Simulation summary

crystal	symmetry	case	theory	volume [Å³ per atom]	experiment
KCaCO3F	P-6m2	-	DFT (r2SCAN)	14	volume = 14.34 Å³/atom (295 K, diffraction)
NiSi₄Ti₃	Pmc2₁, #26	(001)-plane biaxial strain: -0.5%	DFT (PBE)	14	-
Si₂TaZr	Pmm2, #25	pressurized to 2.5 GPa	PET-MAD-S 1.6 (machine-learned potential)	17	-
ZrTiSe4	P-4m2	-	DFT (PBEsol)	22	ZrTiSe4 (P2/m): volume = 23.13 Å³/atom (diffraction)
GaAlP2	P-4m2	-	DFT (PBE)	21	-
GeN₄SiSn	Pm, #6	(100)-plane biaxial strain: +3%	DFT (PBE)	14	-
PbTaO3Se	Amm2	-	DFT (PBEsol)	20	-
CdP4	P21/c	+0.75% uniaxial strain along [001]	DFT (PBEsol)	20	unstrained CdP4 (P21/c): volume = 20.67 Å³/atom (diffraction)
HfSi2O6	C222	+1% uniaxial strain along [010]	MACE-MPA-0+D3(BJ) (machine-learned potential)	17	-
ReAsF	P-6m2	at 0.5 GPa	rev-vdW-DF2	15	-
Ge₂PtZr	Pmn2₁, #31	-	SCAN	18	-
K2NiF4-type barium orthoplumbate	-	pressurized to 15 GPa	PET-OMat-S (machine-learned potential)	16	Ba2PbO4 (I4/mmm) at ambient pressure: volume = 17.44 Å³/atom (diffraction)
C₂HfSi	P3m1, #156	(0001)-plane biaxial strain: +1.5%	PET-MAD-S 1.6 (machine-learned potential)	13	-
Ni2AgSn	F-43m	-	revPBE	15	-
Ta2Nb3VN6	P3m1	P3m1 order with 5% unlike pairs	DFT (PBEsol)	10	-
PtW	P4/mmm, #123	under uniaxial strain of -4.5% in the [110] direction	optB88-vdW	15	-
Cr₂Cu₂₁Ti₅	P3̄m1, #164	-	DFT (PBE)	13	-
CaNi₂O₄	I4₁/a, #88	-	PET-OMat-S (machine-learned potential)	12	-
GeSi	R3, #146	-	PET-MAD-S 1.6 (machine-learned potential)	19	-
STeW	R3m, #160	-	DFT (LDA)	20	-
WS3	Cmcm	-	DFT (r2SCAN)	38	-
MgOSSr	R3m, #160	-	DFT (PBEsol)	17	-
AsIn₈P₇	R3, #146	-	DFT (PBEsol)	23	-
Cd8S3Se3Te2	P4mm	-	DFT (LDA)	22	-
Co₂HfSi₂	I4/mmm, #139	(001)-plane biaxial strain: -4.5%	DFT (PBE)	13	-
MgTe₂Zn	P4̄m2, #115	(001)-plane biaxial strain: +3%	DFT (PBE)	33	-
CGe₇Si₈	C2, #5	-	PET-MAD-S 1.6 (machine-learned potential)	20	-
Pb2Sn8Se5Te5	Cm	-	DFT (PBEsol)	29	-
ZnSnO2	Imma	at 4 GPa	SevenNet-l3i5 (machine-learned potential)	16	-
PbSZr	P4/nmm, #129	-	DFT (PBEsol)	21	-
SSeTe₂Zn₄	P3m1, #156	-	DFT (PBEsol)	24	-
B20 ruthenium monosilicide	-	-	DFT (LDA)	13	-